First-principles data

compound	space group	case	functional	remark	result	measured
Ga5AlPN5	P3m1	-	DFT-PBEsol	-	V/N 12.4 Å³/atom	-
Ca2CuO4	I4/mmm	-	DFT-PBEsol	-	E_form -1.90 eV/atom	-
ScHf4Ti	Amm2	+2.4% biaxial strain in the (100) plane	DFT-r2SCAN	-	longest center-to-vertex distance in the Hf coordination polyhedron 3.326 Å; εzz (z normal to the (100) plane) -1.534 %	-
Li2TaNbO6	Amm2	+0.5% biaxial strain in the (001) plane	DFT-PBEsol	-	V/N 14.0 Å³/atom	-
NaLiTeO4	I-4	+2.4% uniaxial strain along [110], other dimensions held	GW (G₀W₀@HSE06)	-	theoretical lowest direct bandgap 7.093 eV	-
SrInAlTe4	P4/nbm	-	TM	doubtful: it includes the strain energy of another functional's geometry	E_form -0.81 eV/atom	-
strontium dialuminate (SrAl4O7)	C2/c	+2% uniaxial strain along [010], other dimensions held	rigid-ion Morse (force field)	-	strain energy 2.754 meV atom⁻¹; uniaxial stress (tension positive) 3.505 GPa	-
ZrTa2N	P4/nmm	-	PET-OMAD-S (machine-learned potential)	-	V/N 15.0 Å³/atom	-
RhPt3B4	C222	-	DFT-r2SCAN	-	E_form -0.19 eV/atom	-
Cs3H2F	Immm	+1.5% biaxial strain in the (001) plane	DFT-r2SCAN	-	lowest Γ-point phonon frequency excluding acoustic modes (imaginary reported as negative) 39.01 1/cm; orientationally averaged electronic relative permittivity εr,∞ 2.656; orientationally averaged refractive index in the long-wavelength limit 1.630	-
orthorhombic perovskite yttrium indium oxide	-	-	DFT-HSE06	-	V/N 12.9 Å³/atom	YInO3 (P63cm): volume = 13.86 Å³/atom (diffraction)
RbNaCdSe2	I-4m2	-	DFT-PBEsol	-	electron effective mass 0.16 m_0	-
RbCuO2	Cmcm	-	DFT-PBEsol	doubtful	κl,avg (300 K) 4.394 W/(m·K); average lattice thermal conductivity of the isotopically pure crystal at 300 K 4.432 W/(m·K)	-
Fe5MoGe2	P-4m2	-	DFT-PBEsol	-	V/N 12.1 Å³/atom	-
Ta2NbMo3C3	P3m1	-	DFT (LDA)	-	V/N 12.7 Å³/atom	-
InBiS4	P2/c	-	DFT-HSE06	-	V/N 24.7 Å³/atom	-
AuPt2Zn	I-4m2	-2% biaxial strain in the (001) plane	r2SCAN+D3(BJ)	-	DOS within ~0.2 eV of EF 0.599 states/eV per atom; mean magnitude of the group velocity on the Fermi surface 4.410 10⁵ m/s; strain energy 5.878 meV atom⁻¹; mean in-plane normal stress in the tension-positive convention -3.371 GPa	-
InGaAlN3	P3m1	-	PET-OMAD-S (machine-learned potential)	-	E_form -0.61 eV/atom	-
Sc3Mn2Zn	P4/mmm	-	DFT-r2SCAN	-	theoretical band gap Eg 0.00 eV	-
In2Ga2Al3N7	R3m	-	DFT-PBEsol	-	electron effective mass 0.16 m_0	-
LiMgSeI	R3m	-	mBJ	doubtful	directional harmonic mean hole mass ⟨1/mh*⟩⁻¹ 0.906 m_0	-
HfNi6Sb	P4/mmm	-	PET-OMat-S (machine-learned potential)	-	C44 91.78 GPa; Hill-averaged Poisson ratio 0.303; longitudinal wave speed cL in a polycrystal 5.125 km/s; speed of sound (shear waves, polycrystal) 2.723 km/s; Debye temperature (elastic) 386.6 K	-
2H-tungsten diselenide	-	at 1 GPa	DFT (LDA)	-	theoretical lowest direct bandgap 1.639 eV	WSe2 (2H, P63/mmc) at ambient pressure: smallest direct gap = 1.71 eV (77 K, A exciton transition energy, exciton binding not added)
CdSn2Se2Te	P3m1	+1.5% biaxial strain in the (0001) plane	PET-MAD-S 1.6 (machine-learned potential)	-	lowest Γ-point phonon frequency excluding acoustic modes (imaginary reported as negative) 33.50 1/cm	-